* BaC₂O₄ (space group P1̄): r2SCAN electron m* at 28° relative to [101̄] 2.1 m₀, electron m* at 11° relative to [111] 3.6 m₀, effective electron mass at 16° to the b* axis 21 m₀
* Sc₆Cu₂Au (space group Immm): r2SCAN D(EF) 0.79 per eV per atom
* Y₃Rh₂PtSn₃ (space group P6̄2m): r2SCAN DOS at EF with SOC 0.51 per eV per atom
* Na₂FeO₃ (space group P1̄): r2SCAN+U highest spin moment in any atom-centred sphere 3.28 Bohr magnetons
* Ca₂GdBiO₆ (space group R3): r2SCAN site-resolved magnetic moment (Gd) 6.83 Bohr magnetons
* Li₄SmEr₃Se₈ (space group R3̄m): r2SCAN hole eff. mass (ab plane) 1.8 m₀, mh* (∥ c) 0.36 m₀
* GaAlTeO₆ (space group P4₂nm): r2SCAN shifted to the HSE06 gap static index of refraction (electronic only) 1.89, high-frequency dielectric constant ε∞ 3.56, n at 589 nm 1.92, optical anisotropy Δn in the long-wavelength limit 0.081, double refraction for 589 nm light 0.080, Abbe number Vd 46
* Ba₂Nd₂Fe₄O₁₁ (space group Cmmm): r2SCAN+U mean atomic volume 12.8 A^3/atom [lab value: Ba2Nd2Fe4O11 (Pmna): volume 12.74 Å³/atom (diffraction)]
* HfMn₅Al₇ (space group Imm2): r2SCAN log-log slope of magnetic moment versus volume 1.65, modulus of hydrostatic compression 102 GPa
* AuGeTeO₆ (space group C2/c): r2SCAN electron m* at 19° relative to [101] 1.1 m₀, electron m* at 17° relative to [101̄] 6.5 m₀, electron effective mass me* along the b direction 8.8 m₀
* C12H12O3S (space group P-1): r2SCAN+rVV10 shifted to the HSE06 gap static index of refraction (electronic only) 1.77, high-frequency dielectric constant ε∞ 3.14, n at 589 nm 1.82, optical anisotropy Δn in the long-wavelength limit 0.315, double refraction for 589 nm light 0.372, Abbe number Vd 21
* TeSe₂ (space group R3̄m): GW (G0W0 from HSE06) calculated band gap 0.43 eV